Calculated properties

1. Ba4GeO8Si (Pmn2_1): r2SCAN theoretical energy gap 5.16 eV
2. F6Li2MoNa (R-3): optB88-vdW largest atomic spin magnetic moment 2.538 Bohr magnetons
3. zinc-blende GaP (F-43m): MS-B86bl volume per atom 20.5 Å³ per atom; vs observed: volume 20.24 Å³/atom (diffraction)
4. PtSr4 (P2/m): HSE06 lowest zone-center optical phonon frequency (negative if imaginary) 33.48 cm^-1
5. Hf6N2O (P-31m), pressure: 7.5 GPa: r2SCAN volume per atom 14.7 Å³ per atom
6. Cs2S3Si (C2/m): PET-MAD-S 1.6 (machine-learned potential) volume per atom 33.7 Å³ per atom
7. ClGa (Cmcm), -0.8% [001] uniaxial strain: rVV10 (remark: without LO-TO splitting) maximum zone-center phonon frequency (no LO-TO splitting) 303 cm^-1
8. AsCo4Ni4P3 (I4mm), pressure: 10 GPa: r2SCAN lowest zone-center optical phonon frequency (negative if imaginary) 66.54 cm^-1